First-principles data

According to r2SCAN meta-GGA, zirconium digermanide (ZrGe2) [No. 70] has a formation enthalpy of -0.54 eV per atom.

At the rVV10 level, Se5S3 [P1] (at 8 GPa) shows a cell volume per atom of 21.8 Å3/atom.

At the HSE06 hybrid DFT level, Sr2CdO3 [No. 44] shows a calculated band gap of 2.83 eV.

At the PET-MAD-S 1.6 (machine-learned potential) level, Zr4CN3 [No. 166] shows a frequency of the lowest Γ-point optical mode (negative values denote imaginary frequencies) of 115.1 1/cm.

At the GGA-PBEsol level, In2GaAl2Sb5 [No. 160] shows an incompressibility of 48 GPa.

According to PET-OMAD-S (machine-learned potential), Ag2CaPbBr6 [No. 146] (in the Na2CaPbBr6 lattice) has a frequency of the lowest Γ-point optical mode (negative values denote imaginary frequencies) of 27.52 1/cm.

According to PET-OMAD-S (machine-learned potential), TiTa2Ru3 [P4/mmm] has an incompressibility of 240 GPa.

In experiments on unstrained Au2S (Pn-3m), the volume is 21.09 Å³/atom (diffraction). According to r2SCAN meta-GGA, aurous sulfide (Au2S) [No. 224] (under uniaxial strain of -0.8% in the [111] direction) has a cell volume per atom of 24.5 Å3/atom.

According to r2SCAN meta-GGA, NaMoIn2F6 [No. 225] has a formation enthalpy of -2.36 eV per atom.

At the HSEsol+SOC level, AgLaPt [No. 129] shows a N(E) within ~0.2 eV of EF of 0.369 states/eV per atom.

Experiment gives SiSe2 (phase not stated) a band gap of 2.4 eV. At the GGA-PBEsol level, silicon diselenide (SiSe2) [No. 136] shows a calculated band gap of 0.00 eV.

According to r2SCAN meta-GGA, potassium trifluorostannate(II) (KSnF3) [No. 11] has a formation enthalpy of -2.71 eV per atom.